With DFT-LDA, we obtain for Ga4As3N (Pm-3m) (remark: doubtful) a density of states within about 0.2 eV of the Fermi level of 0.475 states/eV per atom.
Calculations on CaTeSe2 (P4mm) with BEEF-vdW yield a lowest optical phonon at the zone centre (negative if imaginary) of 17.37 cm⁻¹.
Calculations on YCuSnS3 (P21/m) (+1.5% biaxial strain in the (001) plane) with r2SCAN meta-GGA yield a calculated band gap of 1.50 eV.
Calculations on IrLa4SeS2 (P2/m) (uniaxial strain ∥ [001]: +2.4%, transverse dimensions constant) with r2SCAN meta-GGA yield a density of states within about 0.2 eV of the Fermi level of 0.667 states/eV per atom, an energy relative to the unstrained cell of 4.663 meV/atom and a uniaxial stress, positive in tension of 2.383 GPa.
With SCAN, we obtain for RuCsO3 (R-3m) a density of states within about 0.2 eV of the Fermi level of 0.473 states/eV per atom.
Calculations on Sc2Mg2O5 (P6_3/mmc) (-1.5% axial strain in the [1-100] direction) with rigid-ion Morse (force field) yield a volume of 12.5 Å³/atom.
With r2SCAN meta-GGA, we obtain for InBi2Se4Cl (C2/m) (remark: doubtful: it relaxed to a cell whose proportions differ from the given one's by over 8%) a formation energy of -0.63 eV/atom.
With vdW-DF-cx, we obtain for PdSr2H4 (I4/mmm) an electron effective mass of 0.44 m_e.
With HSE06+D3(BJ), we obtain for Bi4STe5 (Cm) (shear strain of +2.25% between the [010] and [001] directions) a calculated band gap of 0.87 eV.
Calculations on ZnHf2O (Cmcm) with N12 (remark: doubtful: it includes the strain energy of another functional's geometry) yield a formation energy of -1.25 eV/atom.
As measured, Bi (R-3m) has a volume of 35.07 Å³/atom (78 K, diffraction). Calculations on simple cubic bismuth (Pm-3m) with rSCAN yield a volume of 34.8 Å³/atom.
With PBEsol+DMFT, we obtain for Pd5ZnBi (P4/mmm) a largest lasting moment of a d shell in the paramagnet of 0.010 μB, a largest instantaneous moment of a d shell of 0.606 μB and a mass enhancement of the quasiparticles of 1.024.
Calculations on Pb2CaO5 (C2/c) with AK13 yield an electron effective mass of 0.36 m_e.
Calculations on Mg3MoN3 (Cmcm) with DFT (PBEsol) yield a density of states within about 0.4 eV of the Fermi level of 0.130 states/eV per atom.
Calculations on SnGeSe2 (C2) with r2SCAN meta-GGA yield a formation energy of -0.28 eV/atom.
Calculations on Zr5O8 (R-3m) with DFT (PBEsol) yield a density of states within about 0.4 eV of the Fermi level of 0.235 states/eV per atom.